Simulation summary

Formula & Space group & Case & expt. & Theory & Remark & top zone-centre optical mode [cm-1] \\
\hline
B2 TiZn & Pm-3m & -1.6% biaxial strain in the (001) plane & - & PET-MAD-S 1.6 (machine-learned potential) & without LO-TO splitting & 227 \\
trigonal BiGa$_2$LuO$_6$ & P$\bar{3}$m1, #164 & - & - & SevenNet-l3i5 (machine-learned potential) & without LO-TO splitting & 662 \\
GaSe & - & ultrathin sheet, uniaxially strained by -0.8% along a shortest lattice vector & - & DFT-PBEsol & without LO-TO splitting & 314 \\
cubic perovskite SrNbO3 & Pm-3m & -1.5% uniaxial strain along [110] & - & DFT-PBE & without LO-TO splitting & 599 \\
trigonal AlBNP & P3m1, #156 & -2% equibiaxial strain in (0001) & - & DFT-PBE & without LO-TO splitting & 845 \\
romarchite (OSn) & - & - & - & rev-vdW-DF2 & without LO-TO splitting & 444 \\
cubic AgGaSi & F$\bar{4}$3m, #216 & - & - & DFT-PBE & without LO-TO splitting & 213 \\
InGaPSb & R3m & -1.5% biaxial strain in the (0001) plane, other dimensions held & - & PET-OMAD-S (machine-learned potential) & without LO-TO splitting & 339 \\
cubic Br$_6$Cs$_2$Se & Fm$\bar{3}$m, #225 & - & - & DFT-PBEsol & without LO-TO splitting & 218 \\
trigonal Te & P3121 & +0.8% biaxial strain in the (0001) plane & unstrained Te (crystalline tellurium, P3121): highest zone-centre phonon 142 cm⁻¹ (Raman scattering) & r2SCAN+D3(BJ)-ATM & without LO-TO splitting & 141 \\
hexagonal NZr & P6$_3$/mmc, #194 & +2.25% biaxial strain in (10$\bar{1}$0), no Poisson relaxation & - & DFT-PBE & without LO-TO splitting & 565 \\
antifluorite K$_2$Te & - & - & - & WC & without LO-TO splitting & 110 \\
alpha-B & R-3m & +0.75% uniaxial strain along [1-100] & - & CHGNet 0.3.0 (machine-learned potential) & without LO-TO splitting & 1012 \\
cubic NiTi$_2$ & Fm$\bar{3}$m, #225 & - & - & SevenNet-l3i5 (machine-learned potential) & without LO-TO splitting & 207 \\
tetragonal Al$_2$As$_2$GaP & I$\bar{4}$m2, #119 & +2% equibiaxial strain in (001) & - & DFT-r2SCAN & without LO-TO splitting & 408 \\
tetragonal CsO$_2$ & - & +2% biaxial strain in (001), no Poisson relaxation & unstrained CsO2 (I4/mmm): highest zone-centre phonon 1134 cm⁻¹ (powder, 295 K, Raman) & DFT (LDA) & without LO-TO splitting & 1204 \\
tetragonal CoCr$_2$Pd & P4/mmm, #123 & - & - & PET-OMat-S (machine-learned potential) & without LO-TO splitting & 281 \\
cubic perovskite caesium cadmium fluoride & Pm-3m & uniaxial ε_[110] = +2%, ε$_{⊥}$ = 0 & - & PET-MAD-S 1.6+D3(BJ) (machine-learned potential) & without LO-TO splitting & 387 \\
cubic CCa$_3$Te & Pm$\bar{3}$m, #221 & uniaxially strained by -2.25% along [001], zero transverse strain & - & DFT-PBEsol & without LO-TO splitting & 411 \\
hexagonal AlCo & P$\bar{6}$m2, #187 & - & - & DFT-PBE & without LO-TO splitting & 384 \\
rhombohedral Ga$_5$N$_6$Sc & R3, #146 & keeping the Ga$_5$AlN$_6$ lattice & - & DFT-r2SCAN & without LO-TO splitting & 746 \\
trigonal GaIn$_2$Sb$_3$ & P3m1, #156 & - & - & MACE-MPA-0 (machine-learned potential) & without LO-TO splitting & 191 \\
trigonal GeN$_2$Zn & P3m1, #156 & - & GeN2Zn (Pna21): highest zone-centre phonon 785.9 cm⁻¹ (single crystal, polarized micro-Raman) & DFT-PBEsol & without LO-TO splitting & 776 \\
hexagonal B$_4$N$_3$P & P$\bar{6}$m2, #187 & - & - & MACE-MPA-0+D3(BJ) (machine-learned potential) & without LO-TO splitting & 1605 \\
cubic AlAs & - & uniaxially strained by +1.5% along [111], zero transverse strain & unstrained AlAs (zinc blende, F-43m): highest zone-centre phonon 363 cm⁻¹ (Raman) & GFN1-xTB (tight binding) & without LO-TO splitting & 330 \\
YAgTe2 & P-421m & +1% uniaxial strain along [110] & - & DFT-PBEsol & without LO-TO splitting & 177 \\
rhombohedral AsGaPTl & R3m, #160 & keeping the InGaPAs lattice & - & PET-OMAD-S (machine-learned potential) & without LO-TO splitting & 348 \\
anti-Ruddlesden-Popper Ca$_4$OSb$_2$ & - & +1.6% biaxial strain in (001), no Poisson relaxation & - & DFT-PBEsol & without LO-TO splitting & 310 \\
rock-salt SrTe & Fm-3m & - & - & DFT-PBEsol & without LO-TO splitting & 120 \\
GaTe & - & ultrathin sheet, biaxially strained in plane by -2.4% & - & DFT (LDA) & without LO-TO splitting & 303 \\
rhombohedral Al$_4$AsIn$_4$P$_4$Sb$_3$ & R3m, #160 & -1% equibiaxial strain in (0001) & - & PET-MAD-S 1.6 (machine-learned potential) & without LO-TO splitting & 418 \\
cubic FeGa$_4$MnO$_8$ & F$\bar{4}$3m, #216 & - & - & PET-OMat-S (machine-learned potential) & not the ground state; without LO-TO splitting & 664 \\